Sr2FeAsO6 [I4/m], spins ferromagnetic by DFT-r2SCAN → onset of strong absorption (10 per μm) 2.260 eV, reflectance at 589 nm 22.32 %, refractive index at 589 nm 2.766, extinction coefficient at 589 nm 0.244, refractive index at 193 nm 1.725, extinction coefficient at 193 nm 0.393
HfTi₃Sn₂ [P3̄m1, no. 164], P3̄m1 atomic arrangement with 57% mixed pairs by PET-MAD-S 1.6 (machine-learned potential) → energy relative to the P-6m2 order -73.78 meV/atom
BaYZn₂Ga₂ [P3̄m1, no. 164] by DFT (LDA) (remark: doubtful: it includes the strain energy of another functional's geometry) → formation energy -0.50 eV/atom
InAlBP3 [Imm2] by DFT-HSE06 → calculated band gap 1.27 eV
MnFe2B4 [Immm] by DFT-HSE06 → magnetic moment 1.01 μB/atom
WRu₂Co [Pmm2, no. 25] by SevenNet-l3i5 (machine-learned potential) → shear modulus (Hill average) 88.52 GPa, Young's modulus (Hill average) 240.8 GPa, Poisson's ratio (Hill average) 0.360, longitudinal speed of sound in a polycrystal 5.477 km/s, transverse speed of sound in a polycrystal 2.562 km/s, elastic Debye temperature 358.9 K
Ti₃Pt₂Cu₂Al [Pmm2, no. 25] by DFT-r2SCAN (remark: doubtful: it includes the strain energy of another functional's geometry) → formation energy -0.54 eV/atom
AuCu₂Sn₄ [R3̄m, no. 166] by PET-OMat-S (machine-learned potential) → volume 22.0 Å³/atom
Ir2Sn2SeS [Pc], +2.4% biaxial strain in the (010) plane, other dimensions held by SevenNet-0 (machine-learned potential) → energy relative to the unstrained cell 16.17 meV/atom, mean in-plane stress, positive in tension 5.112 GPa
Cs₂InBiI₆ [R3, no. 146], fixed Rb₂InBiI₆ cell by DFT-PBEsol → calculated band gap 0.32 eV
SiCl₄ [I4̄3m, no. 217], at 2 gigapascals by DFT (LDA) → volume 25.1 Å³/atom
K₂AgAuSe₂ [P6̄m2, no. 187] by DFT-HSE06 → lowest optical phonon at the zone centre (negative if imaginary) 34.46 cm⁻¹
Hf₂Si₃Ge [Amm2, no. 38] by BEEF-vdW → density of states within about 0.2 eV of the Fermi level 0.266 states/eV per atom
CuInTe₂ [R3m, no. 160] by DFT-PBEsol → bulk modulus 49 GPa [experimental value: CuInTe2 (chalcopyrite, I-42d): bulk modulus = 36 GPa]
LaAlO₃ [Pm3̄m, no. 221], fixed LaTiO₃ cell by DFT-r2SCAN (remark: without LO-TO splitting) → highest zone-center phonon 538 cm-1
litharge (PbO), -1% [100] uniaxial strain by DFT-HSE06 → calculated band gap 1.88 eV [experimental value: unstrained PbO (P4/nmm): band gap = 1.94 eV (300 K, optical absorption)]